Simulation summary

* Y2Ge2Te5 in P-3m1: optB88-vdW calculated widest gap near the Fermi level 0.950 eV, calculated gap between filled and empty levels 0.950 eV
* InAlPAs in R3m, under -1.5% of biaxial strain in the (0001) plane (on the ordered crystal's own axes): mBJ calculated widest gap near the Fermi level 1.440 eV, calculated gap between filled and empty levels 1.440 eV
* In2S3 in P61, Al substituting for In (5-fold site), 1 in 12: HSE06@PBE calculated widest gap near the Fermi level 2.713 eV, calculated gap between filled and empty levels 2.713 eV [experiment: undoped In2S3 (I41/amd): band gap 2.1 eV]
* orthorhombic SiO2 in Imma, neutral point defect V(Si), periodic cell with 36 atoms: r2SCAN calculated widest gap near the Fermi level 3.800 eV, calculated gap between filled and empty levels 1.058 eV [experiment: undoped SiO2 (α-quartz, P3121): band gap 8.9 eV]
* trigonal GeBi2Sb2Te7 in P3m1, point defect P(Te) (site 6 of 7), doped with 4.76% phosphorus: LDA calculated widest gap near the Fermi level 0.234 eV, calculated gap between filled and empty levels 0.000 eV
* orthorhombic SnO2 in Cmmm, ε_biaxial = -2.4%, strain plane (110): HSE06@PBE calculated widest gap near the Fermi level 2.859 eV, calculated gap between filled and empty levels 2.859 eV [experiment: unstrained SnO2 (rutile, P42/mnm): band gap 3.7 eV]
* KAlTe2 in I4/mcm, Ge substituting for Al, under -2% of biaxial strain in the (001) plane, 1 in 8: PBE+D3 calculated widest gap near the Fermi level 0.795 eV, calculated gap between filled and empty levels 0.000 eV
* BiSbTe3, neutral Sb-on-Te antisite (next to 3 Bi and 3 Sb) in a sheet, 20-atom cell: PBE calculated widest gap near the Fermi level 0.652 eV, calculated gap between filled and empty levels 0.000 eV
* SiGe in P1, Sb substituting for Ge (site 6 of 6), 1 in 24: PBE calculated widest gap near the Fermi level 0.457 eV, calculated gap between filled and empty levels 0.000 eV [experiment: Si0.5Ge0.5 (alloy, amorphous): optical gap 1.43 eV (film, hydrogenated a-Si,Ge:H, about 50 at.% Ge, magnetron sputtered, Tauc plot)]
* GeSi2 in P-3m1, Bi substituting for Ge, under +1% of biaxial strain in the (0001) plane ({111} on the underlying cubic axes), 1 in 8: r2SCAN calculated widest gap near the Fermi level 0.315 eV, calculated gap between filled and empty levels 0.000 eV
* monoclinic BiSb3SeTe5 in Cm, neutral point defect Sb(i), periodic cell with 30 atoms: LDA calculated widest gap near the Fermi level 0.227 eV, calculated gap between filled and empty levels 0.000 eV
* wurtzite CdS in P63mc, ε_biaxial = -1.6%, strain plane (0001): HSE06 calculated widest gap near the Fermi level 2.183 eV, calculated gap between filled and empty levels 2.183 eV [experiment: unstrained CdS (P63mc): band gap 2.42 eV (bulk)]
* CdZnSnO4 in Imma: HSE06@PBE calculated widest gap near the Fermi level 2.090 eV, calculated gap between filled and empty levels 2.090 eV
* InGaAlN3 in P3m1, neutral N interstitial, 36-atom cell: PBE calculated widest gap near the Fermi level 0.414 eV, calculated gap between filled and empty levels 0.414 eV
* trigonal GaAl5P3As3 in P3m1, neutral point defect V(Al) (site 2 of 5), periodic cell with 48 atoms: LDA (remark: doubtful) calculated widest gap near the Fermi level 0.883 eV
* θ-Al2O3 in C2/m, neutral point defect V(Al) (4-fold site), periodic cell with 30 atoms: HSE06@PBE calculated widest gap near the Fermi level 4.394 eV, calculated gap between filled and empty levels 0.706 eV, net spin moment of the cell 3 μB, largest spin moment on one atom 0.449 μB [experiment: undoped Al2O3 (θ, C2/m): band gap 7.4 eV]
* rhombohedral Sc2ZnGeO6 in R3, point defect F(O) (4-fold site), doped with 16.7% fluorine: r2SCAN0 calculated widest gap near the Fermi level 2.185 eV, calculated gap between filled and empty levels 1.387 eV, net spin moment of the cell 1 μB, largest spin moment on one atom 0.166 μB
* tetragonal Pb3Ti2SnO9 in P4mm: PBEsol calculated widest gap near the Fermi level 1.623 eV, calculated gap between filled and empty levels 1.623 eV
* ZrTiS4 in P-3m1: HSE06 calculated widest gap near the Fermi level 0.788 eV, calculated gap between filled and empty levels 0.788 eV
* rhombohedral ScAlO3 in R32, point defect In(Sc), 1 out of 8: AM05 calculated widest gap near the Fermi level 4.388 eV, calculated gap between filled and empty levels 4.388 eV
* monoclinic SnGeSiN4 in Cm, point defect Sb(Sn), 1 out of 4: PBEsol calculated widest gap near the Fermi level 0.854 eV, calculated gap between filled and empty levels 0.000 eV
* orthorhombic TiSi2O6 in C222: HSE03 calculated widest gap near the Fermi level 5.769 eV, calculated gap between filled and empty levels 5.769 eV
* trigonal In4TeSeS2 in P3m1, neutral point defect V(Te), periodic cell with 32 atoms: r2SCAN+rVV10 calculated widest gap near the Fermi level 0.642 eV, calculated gap between filled and empty levels 0.642 eV
* orthorhombic MnS in Cmc21: HSE06 calculated widest gap near the Fermi level 3.708 eV, calculated gap between filled and empty levels 3.708 eV, largest spin moment on one atom 4.209 μB [experiment: MnS (α, Fm-3m): ordered moment 5 μB (for Mn, low temperature, neutron diffraction)]
* rhombohedral CuCrS2 in R3m, ε_biaxial = +3%, strain plane (0001): HSE03 calculated widest gap near the Fermi level 1.001 eV, calculated gap between filled and empty levels 1.001 eV, largest spin moment on one atom 3.052 μB [experiment: CuCrS2 (R3m): band gap 0.83 eV (nanostructure, UV-vis-NIR absorption); unstrained CuCrS2 (R3m): ordered moment 2.37 μB (for Cr, by neutron diffraction)]
* tetragonal Ba2CaMoO6 in I4/m, neutral point defect Mo(i), periodic cell with 30 atoms: PBE calculated widest gap near the Fermi level 0.982 eV, calculated gap between filled and empty levels 0.000 eV
* monoclinic GeSi2O6 in C2, point defect Al(Si), doped with 25% aluminum: AM05 calculated widest gap near the Fermi level 4.064 eV, calculated gap between filled and empty levels 0.000 eV
* CdI2-type HfS2, neutral point defect S(i), periodic cell with 27 atoms: HSE06@PBE calculated widest gap near the Fermi level 1.753 eV, calculated gap between filled and empty levels 1.753 eV [experiment: undoped HfS2 (P-3m1): band gap 1.9 eV]
* corundum-type Ga2O3: RPBE calculated widest gap near the Fermi level 2.480 eV, calculated gap between filled and empty levels 2.480 eV [experiment: band gap 5.1 eV (α, corundum)]
* monoclinic SnGe2Si3N8 in C2, point defect In(Si) (site 2 of 2), 1 out of 6: PBE+D3(BJ) calculated widest gap near the Fermi level 1.744 eV, calculated gap between filled and empty levels 0.000 eV
* trigonal Cd4Zn2S3Se3 in P3m1, neutral point defect V(Cd) (site 3 of 4), periodic cell with 36 atoms: PBE calculated widest gap near the Fermi level 0.882 eV, calculated gap between filled and empty levels 0.000 eV
* orthorhombic SrB4S7 in Pmn21, point defect As(S) (site 4 of 4), doped with 3.57% arsenic: HSE06@PBE (remark: doubtful) calculated widest gap near the Fermi level 1.470 eV